DFT results

Formula  Symmetry  System  observed  Theory  Theoretical smallest direct gap [eV]
SiCO4  -  (010) film, about 8 Å thick (on the ordered crystal's own axes)  -  HSE06  7.590
MgZnO2(11-20) surface  R3m  6.5 Å thin film  MgZnO2 (alloy, P63mc): band gap 4.5 eV (film)  HSEsol  3.659
Sr2Ca2Bi2O  Imm2  -  -  r2SCAN  1.361
zinc blende ZnO(110) surface  -  4.8 Å thin film  bulk ZnO (zinc blende, F-43m): band gap 3.27 eV  HSE06@PBE  3.181
Cu2InAlO4  P-3m1  -  -  HSE06  3.393
ZrSn3S8  P2/m  -  -  LDA  0.862
Ge2N2O  Cmc21  -  -  PBE  2.970
GaAlO3  R-3  (11-20) surface, 7.3 Å film  GaAlO3 (alloy, R-3c): band gap 6.45 eV (film, XPS energy-loss onset)  PW91  2.290
Pb2SnS2Se(11-20) surface  P3m1  4.3 Å thin film  -  PBE  1.569
In3P2As  Imm2  (010) surface, 6.3 Å film  -  HSE06@PBE  1.499
BeSnP2  -  slab cut parallel to the (110) plane, ~10 Å thick, indexed on the ordered crystal's axes, outermost P replaced by As  -  HSE06@PBE  1.038
zinc-blende InP  F-43m  (110) surface, 12.6 Å film  bulk InP (F-43m): band gap 1.35 eV (300 K)  PBE  1.004
KSbS2(001) surface  C2/c  8.9 Å thin film  bulk KSbS2 (C2/c): band gap 1.67 eV (polycrystal, 300 K, database entry flagged as not calculated)  HSE06@PBE  2.168
rhombohedral bismuth(III) telluride  R-3m  nanosheet, layer count 2  bulk Bi2Te3 (R-3m): smallest direct gap 0.18 eV  r²SCAN+D3(BJ)  0.884
TaNO(100) surface  C2/m  18.6 Å thin film  bulk TaNO (C2/m): smallest direct gap 2.59 eV (powder, optical)  HSE06@PBE  3.766
Al5P4As(100) surface  I-4  8.8 Å thin film  -  HSE06  1.510
SnGeO4  Cmmm  -  -  HSE06  2.443
cuprite (copper(I) oxide)  -  (111) slab, 7.4 Å thin film  bulk Cu2O (Pn-3m): band gap 2.17 eV  PBEsol  0.600
Pb2SeTe  R-3m  (11-20) surface, 4.5 Å film  bulk PbSe0.5Te0.5 (alloy, Fm-3m): band gap 0.3 eV (300 K, optical gap)  HSEsol  1.944
KF (potassium fluoride)  Fm-3m  (001) slab, 21.2 Å thin film  bulk KF (Fm-3m): band gap 10.8 eV  PBE+D3  5.290
beta-silicon nitride(0001) surface  -  7.3 Å thin film  bulk Si3N4 (γ, spinel, Fd-3m): band gap 5.05 eV  PBE+D3  1.974
SnSi2Ge3(11-20) surface  P3m1  6.1-Å-thick slab passivated with hydrogen  -  r2SCAN  1.706
β-GaSe  P63/mmc  -  smallest direct gap 1.97 eV (powder, diffuse reflectance)  PBEsol+D3(BJ)  0.656
MoW3S8  R3m  nanosheet, layer count 2  Mo0.25W0.75S2 (alloy, P63/mmc): band gap 2.27 eV (1 layer, 300 K, scanning tunnelling spectroscopy)  PBE+D3(BJ)  1.676